Computed values

GGA-PBEsol gives Fe2InO4 (R-3m) (spins alternating (10-10) planes) an average volume per atom of 11.6 A^3/atom.
As measured, unstrained O3VY (Pnma) has a volume of 11.14 Å³/atom (diffraction). GGA-PBEsol predicts that O$_{3}$VY (Imma) (ε_[010] = +2%, uniaxial) has an average volume per atom of 11.1 A^3/atom.
LDA predicts that As$_{4}$Ga$_{5}$N (R3m) has an average volume per atom of 20.2 A^3/atom.
r²SCAN gives N$_{6}$NbTa$_{5}$ (Cm) an average volume per atom of 11.4 A^3/atom.
MACE-MPA-0 (machine-learned potential) gives Ni$_{3}$RuSi$_{4}$ (Pm) an average volume per atom of 12.6 A^3/atom.
SevenNet-l3i5 (machine-learned potential) gives C15 CaNi2 (Fd-3m) (at 1.5 GPa) an average volume per atom of 15.2 A^3/atom.
MACE-MPA-0 (machine-learned potential) gives CuAu-type In$_{0.5}$Ga$_{0.5}$As an average volume per atom of 26.8 A^3/atom.
MACE-MPA-0 (machine-learned potential) predicts that Ga2InAlSb4 (P3m1) has an average volume per atom of 31.3 A^3/atom.
GGA-PBE gives Fe$_{2}$Mn (P-3m1) (+0.75% isotropic strain within the (0001) plane) an average volume per atom of 11.4 A^3/atom.
rigid-ion Morse (force field) gives O$_{6}$Si$_{2}$Sn (C222) (P = 4 GPa) an average volume per atom of 16.2 A^3/atom.
In the lab, Ti (P63/mmc) shows a volume of 17.66 Å³/atom (diffraction). GGA-PBEsol predicts that fcc Ti has an average volume per atom of 16.7 A^3/atom.
MACE-MPA-0 (machine-learned potential) gives C$_{4}$Hf$_{2}$NbV (Pmmm) an average volume per atom of 11.5 A^3/atom.
In the lab, CuO (C2/c) shows a volume of 10.11 Å³/atom (diffraction). GGA-PBEsol gives CuO (F-43m) an average volume per atom of 11.2 A^3/atom.
EAM (force field) gives FeNi$_{2}$Pt (P2/m) (+2.25% isotropic strain within the (010) plane) an average volume per atom of 11.8 A^3/atom.
As measured, InN (P63mc) has a volume of 15.39 Å³/atom (diffraction). PET-OMAD-S (machine-learned potential) gives cubic InN an average volume per atom of 15.5 A^3/atom.
PET-OMat-S (machine-learned potential) gives Hf2Ti5IrSi8 (Pm) an average volume per atom of 15.3 A^3/atom.
PET-OMAD-S (machine-learned potential) gives ordered Al$_{0.75}$Ga$_{0.25}$Sb (P-43m) (-1% isotropic strain within the (001) plane) an average volume per atom of 28.7 A^3/atom.
SevenNet-0 (machine-learned potential) gives Fe$_{2}$PdPt (Cmmm) an average volume per atom of 13.8 A^3/atom.
MACE-MPA-0 (machine-learned potential) gives Ge$_{8}$Mo$_{2}$NbW (Pmmm) (ε_[100] = -1%, uniaxial) an average volume per atom of 15.7 A^3/atom.
PET-MAD-S 1.6 (machine-learned potential) gives GeO$_{6}$Si$_{2}$ (C222) (ε_[001] = +2%, uniaxial) an average volume per atom of 14.6 A^3/atom.
As measured, KLiSe (P4/nmm) has a volume of 24.62 Å³/atom (diffraction). PET-OMat-S (machine-learned potential) gives KLiSe (P4/nmm) an average volume per atom of 24.9 A^3/atom.
MACE-MPA-0 (machine-learned potential) gives Al$_{2}$Cu$_{2}$Ga (P3m1) (P = 2 GPa) an average volume per atom of 14.7 A^3/atom.
RPBE predicts that O$_{4}$TiW (Cmmm) (P = 8 GPa) has an average volume per atom of 10.9 A^3/atom.
Experiment gives CNb (Fm-3m) at ambient pressure a volume of 11.16 Å³/atom (diffraction). PET-OMat-S (machine-learned potential) predicts that CNb (F-43m) (P = 10 GPa) has an average volume per atom of 13.7 A^3/atom.